{"compound": "Y2InGaO6", "space_group": "P-6m2", "system": "+1% uniaxial strain parallel to [1-100]", "method": "PBEsol", "volume [Å³ per atom]": 13.2}
{"compound": "Sc2AlN3", "space_group": "I4/mmm", "method": "PBEsol", "bulk modulus [GPa]": 217}
{"compound": "W3Mo2", "space_group": "Fmmm", "system": "biaxial ε∥ = -2%, (001) plane", "method": "PET-OMat-S (machine-learned potential)", "energy relative to the unstrained cell [meV/atom]": 19.94, "mean in-plane stress, positive in tension [GPa]": -10.40}
{"compound": "IrSn2", "space_group": "Fm-3m", "system": "under an applied pressure of 1 GPa", "method": "PBE", "remark": "without LO-TO splitting", "top optical phonon [cm⁻¹]": 148}
{"compound": "NiBr2", "space_group": "R-3m", "method": "r2SCAN0", "net moment [μB per atom]": 0.67}
{"compound": "GaSb", "space_group": "I-4m2", "method": "PBE", "volume [Å³ per atom]": 24.1}
{"compound": "Mg23Eu6Si", "space_group": "Fm-3m", "method": "PBE+U", "lattice constant a [Å]": 14.83}
{"compound": "Tl2LiScF6", "space_group": "Fm-3m", "system": "under an applied pressure of 6 GPa", "method": "PBE", "Poisson's ratio (Hill average)": 0.343, "longitudinal speed of sound in a polycrystal [km/s]": 3.919, "transverse speed of sound in a polycrystal [km/s]": 1.918, "elastic Debye temperature [K]": 267.8}
{"compound": "InBiNb2S4Se4", "system": "sheet", "method": "PW91", "theoretical band gap [eV]": 0.39}
{"compound": "Co4GaGe3", "space_group": "Pmc2_1", "system": "under an applied pressure of 6 GPa", "method": "WC", "density of states within about 0.4 eV of the Fermi level [states/eV per atom]": 0.791}
{"compound": "MgCl2", "system": "atomically thin sheet", "method": "PBEsol", "ionization potential [eV]": 8.21}
{"compound": "ZnSnO3", "space_group": "R3c", "system": "+0.75% uniaxial strain along [0001]", "method": "PBE", "theoretical band gap [eV]": 1.02, "expt.": "unstrained ZnSnO3 (R3c): band gap = 3.4 eV"}
{"compound": "WMoS4", "space_group": "R3m", "system": "biaxial ε∥ = +2%, (0001) plane", "method": "PET-OMat-S+D3(BJ) (machine-learned potential)", "energy relative to the unstrained cell [meV/atom]": 11.46, "mean in-plane stress, positive in tension [GPa]": 5.098}
{"compound": "Ca4P2O", "space_group": "I4/mmm", "method": "HSE06@PBE", "theoretical smallest direct gap [eV]": 2.433}
{"compound": "tetradymite-type Sb2SeTe2", "space_group": "R-3m", "system": "+0.75% uniaxial strain parallel to [11-20]", "method": "rev-vdW-DF2", "theoretical band gap [eV]": 0.00, "expt.": "unstrained Sb2SeTe2 (R-3m): band gap = 0.34 eV (296 K, optical transmission)"}
{"compound": "Al2PSb", "space_group": "R3m", "system": "under an applied pressure of 4 GPa", "method": "r²SCAN", "mean electron mass [electron masses]": 0.33}
{"compound": "ZrMo2Cr", "space_group": "P2/m", "method": "PBEsol", "energy of formation [eV per atom]": 0.16}
{"compound": "rutile NbO2", "method": "SevenNet-0 (machine-learned potential)", "shear modulus (Hill average) [GPa]": 68.38, "Young's modulus (Hill average) [GPa]": 186.0, "elastic constant C11 [GPa]": 294.8, "elastic constant C12 [GPa]": 246.6, "elastic constant C13 [GPa]": 162.6, "elastic constant C33 [GPa]": 281.9, "expt.": "NbO2 (tetragonal, I41/a): shear modulus = 97.7 GPa (298 K, Hill average from single-crystal constants, ultrasonic pulse)"}
{"compound": "Sn2LaTaO6", "space_group": "C2/m", "method": "PBEsol", "energy of formation [eV per atom]": -2.37}
{"compound": "CdZnSe2", "space_group": "P3m1", "method": "GLLB-SC", "hole mass (harmonic mean over directions) [m_e]": 0.301}
{"compound": "RuCo2NiSi8", "space_group": "Cm", "method": "PBE", "theoretical band gap [eV]": 0.00}
{"compound": "Sr2BiTaO6", "space_group": "P4/mmm", "method": "PW91", "energy of formation [eV per atom]": -2.39}
{"compound": "Pt4In5Ga3", "space_group": "P-43m", "method": "MACE-MPA-0 (machine-learned potential)", "lowest optical phonon at the zone centre (negative if imaginary) [cm⁻¹]": 49.96}
{"compound": "Na8Al3InPb4", "space_group": "P-6m2", "method": "PBE", "density of states within about 0.4 eV of the Fermi level [states/eV per atom]": 0.448}
{"compound": "GeSi3", "space_group": "Cm", "system": "-1.5% uniaxial strain parallel to [100]", "method": "PBEsol", "lattice constant a [Å]": 19.89, "lattice constant b [Å]": 3.907, "lattice constant c [Å]": 6.726, "density [g/cm³]": 3.162, "mean distance to the nearest neighbour [Å]": 2.351, "shortest distance from Si to its first shell of neighbours [Å]": 2.332}
{"compound": "MgLa4Co", "space_group": "F-43m", "method": "PBE", "volume [Å³ per atom]": 29.9}
{"compound": "Sb4SeTe5", "space_group": "C2/m", "system": "-1% uniaxial strain parallel to [100]", "method": "LDA", "lattice constant a [Å]": 19.52, "lattice constant b [Å]": 4.220, "lattice constant c [Å]": 7.312, "density [g/cm³]": 6.689, "mean distance to the nearest neighbour [Å]": 2.993, "shortest distance from Te to its first shell of neighbours [Å]": 2.977}
{"compound": "MgGeN2", "space_group": "R3m", "system": "biaxial ε∥ = +0.75%, (0001) plane", "method": "PBEsol", "lowest optical phonon at the zone centre (negative if imaginary) [cm⁻¹]": 153.2}
{"compound": "SnSe2", "space_group": "I-42d", "method": "PBEsol", "remark": "doubtful", "static permittivity": 15.8, "expt.": "SnSe2 (P-3m1): static permittivity = 10 (along c, infrared reflectivity)"}
{"compound": "Nb4S5Se3", "space_group": "P3m1", "method": "PBE+D3(BJ)", "volume [Å³ per atom]": 19.6}
{"compound": "IrPt2Te6", "space_group": "C2/m", "method": "r²SCAN", "remark": "doubtful: it includes the strain energy of another functional's geometry", "energy of formation [eV per atom]": -0.43}
{"compound": "SiO2", "space_group": "Pna2_1", "system": "+1.5% uniaxial strain parallel to [001]", "method": "PBE", "mean electron mass [electron masses]": 0.55, "expt.": "SiO2 (amorphous): electron mass = 0.5 m_e (film, tunnelling effective mass, thermally grown thin oxide, Fowler-Nordheim tunnelling)"}